Simulation summary

When monoclinic AgCuRu₂ [P2/m] is calculated with DFT (PBEsol), the density of states within about 0.4 eV of the Fermi level is 1.171 states/eV per atom and the energy of mixing from RuCu and RuAg in the R-3m structure is 27.61 meV/atom.

When a neutral In-on-Sc antisite in ScInAl2N4 [P3m1] (32-atom cell) is calculated with DFT (PBEsol), the mean outward shift of the defect site's first shell of neighbours is 0.056 Å and the largest shift of a host atom is 0.113 Å.

We ran DFT (PBEsol) on the neutral B self-interstitial (Bᵢ) in tetragonal GaBSb₂ [P4̄m2] (supercell size: 32 atoms) and found that its net spin moment of the cell is 0.997 μB and its largest spin moment on one atom is 0.122 μB.

We ran PBE+D3 on a 2D sheet of 4H-SnS₂ (2 ML) and found that its ionization potential is 6.88 eV. When SnS2 (P-3m1) is measured, the ionisation energy is 6.44 eV (single crystal, 300 K, slight surface contamination, possible band bending, XPS).

When the (001) surface of CrB-type VB [Cmcm] (8.9 Å film) is calculated with DFT (PBE), the density of states within about 0.2 eV of the Fermi level is 0.467 states/eV per atom.

When a 2D sheet of rhombohedral Bi₂FeSe₄ [R3̄m] (layer count 1) is calculated with rev-vdW-DF2, the work function is 5.09 eV.

We ran DFT (PBEsol) on Ga2AlAs2Sb [Pmn21] and found that its hole mass (harmonic mean over directions) is 0.095 m_e, its shear modulus (Hill average) is 37.30 GPa, its Young's modulus (Hill average) is 93.23 GPa, its Poisson's ratio (Hill average) is 0.250 and its Vickers hardness (empirical estimate) is 5.632 GPa.

When a neutral Ga vacancy (site 8 of 8) in Ga2SeS [P3m1] (48-atom cell, from the pure elements) is calculated with PBE+D3(BJ), the formation energy is 3.07 eV.

When an orthorhombic MoP₂(010) slab [Cmc2₁] (11.2-Å-thick slab) is calculated with DFT (r2SCAN), the density of states within about 0.2 eV of the Fermi level is 0.219 states/eV per atom.

When a rhombohedral Zn₄CdS₅(112̄0) slab [R3m] (5.8-Å-thick slab) is calculated with DFT (PBEsol), the mean distance to the nearest neighbour is 2.288 Å, the distance between the film's outermost nuclei is 4.477 Å and the shortest distance between two atoms is 2.243 Å.

We ran HSE06@PBE on a 2D sheet of trigonal SnO₂ [P3̄m1] (layer count 1) and found that its computed smallest direct gap is 4.701 eV. In the lab, bulk SnO2 (rutile, P42/mnm) shows a band gap of 3.6 eV (direct, low temperature).

When the (010) surface of In2GaAlAs3P [Cm] (4.1 Å film) is calculated with PBE0@PBE, the ionization potential is 6.06 eV.

We ran DFT (PBE) on a zinc-blende SnC(110) slab (3.6 Å film with H-terminated surfaces) and found that its surface energy relative to the bulk and H2 molecules is -0.258 J/m².

We ran DFT (r2SCAN) on a monoclinic VTaO₅(010) slab [P2₁/m] (3.7-Å-thick slab) and found that its computed smallest direct gap is 2.179 eV.

We ran r2SCAN+D4 on InGaS2 [P63mc] and found that its electron effective mass is 0.20 m_e.

We ran DFT (r2SCAN) on a 2D sheet of tetradymite-type Bi₂Te₂Se [R3̄m] (3 ML) and found that its electron affinity is 4.58 eV.

We ran DFT (LDA) on Sb at the Se position (Sb(Se)) in trigonal Sn₂S₃Se [P3m1] (1 in every 4 substituted) and found that its computed gap between filled and empty levels is 0.000 eV.

When trigonal SnInPd [P3m1] is calculated with DFT (PBE), the lattice constant a is 3.430 Å, the lattice constant c is 6.510 Å, the density is 8.510 g/cm³, the mean distance to the nearest neighbour is 2.771 Å and the shortest distance between two atoms is 2.754 Å.

We ran DFT (r2SCAN) on Ti at the Sc position (Ti(Sc)) (site 1 of 3) in rhombohedral In₂Sc₅N₇ [R3̄m] (doped with 20% titanium) (remark: doubtful) and found that its net spin moment of the cell is 0.111 μB and its largest spin moment on one atom is 0.082 μB.

We ran HSE06@PBE on a (11-20) film of CdZnO2 (about 8 Å thick (on the ordered crystal's own axes), with Hg for the outermost Cd) and found that its computed band gap is 2.30 eV.

We ran PBE+D3(BJ) on As substituting for Se (next to 3 Mo) in NbMoS2Se2 [P3m1] (1 in 8) (remark: doubtful) and found that its density of states within about 0.4 eV of the Fermi level is 0.511 states/eV per atom.

When the (112̄0) surface of moncheite (PtTe₂) (4.1-Å-thick slab) is calculated with DFT (LDA), the work function is 4.43 eV. Measurements on PtTe2 (1T, P-3m1) find a work function of 4.65 eV (single crystal, (001) face, ultraviolet photoelectron spectroscopy).

When an orthorhombic Ta₂O₅(010) slab [Cmmm] (19.7-Å-thick slab) is calculated with DFT (PBE), the electron affinity is 4.61 eV. In experiments on Ta2O5 (phase not stated), the electron affinity is 3.3 eV.

We ran DFT (PBEsol) on zinc-blende InSb [F4̄3m] and found that its formation energy is -0.07 eV/atom. Measurements on it find a formation enthalpy of -30.5 kJ/mol (zincblende, 300 K).

When tetragonal Cu₄CdMg [I4̄m2] is calculated with DFT (PBEsol), the volume is 14.0 Å³/atom.

We ran DFT (LDA) on a 2D sheet of orthorhombic W₂S₃Te [Pmn2₁] (layer count 1) (remark: doubtful) and found that its electron affinity is 3.40 eV.

When AlIn5Ga2Te3Se5 [Pm] is calculated with MACE-MPA-0+D3(BJ) (machine-learned potential), the shear modulus (Hill average) is 14.06 GPa, the Young's modulus (Hill average) is 35.93 GPa, the highest zone-centre vibration of the computed cell is 346.4 cm⁻¹, the energy of mixing from In6Ga2Te3Se5 and Al6Ga2Te3Se5 in the Pm structure is 7.899 meV/atom and the Poisson's ratio (Hill average) is 0.278.

We ran rev-vdW-DF2 on the neutral Mg vacancy (V(Mg)) (site 3 of 3) in tetragonal PbMgO₂ [P4mm] (supercell size: 24 atoms) and found that its computed widest gap near the Fermi level is 1.279 eV and its computed gap between filled and empty levels is 0.000 eV.

When a sheet of Hf3ZrSn4S8Se8 is calculated with DFT (PBE) (remark: doubtful), the work function is 5.98 eV.

We ran DFT (PBE) on monoclinic Al₂Ga₄AsN₃P₂ [C2] and found that its energy of mixing from Ga2AlAs2P and Ga2AlN2P in the I-4m2 structure is 88.55 meV/atom.

When InGaAl2PAs3 [Amm2] is calculated with DFT (PBEsol), the volume is 23.4 Å³/atom.

When rhombohedral GaInNAs [R3m] is calculated with PET-MAD-S 1.6 (machine-learned potential), the shear modulus (Hill average) is 44.41 GPa, the Young's modulus (Hill average) is 114.3 GPa, the elastic constant C11 is 160.0 GPa, the elastic constant C12 is 53.70 GPa, the elastic constant C13 is 48.18 GPa and the elastic constant C33 is 186.0 GPa.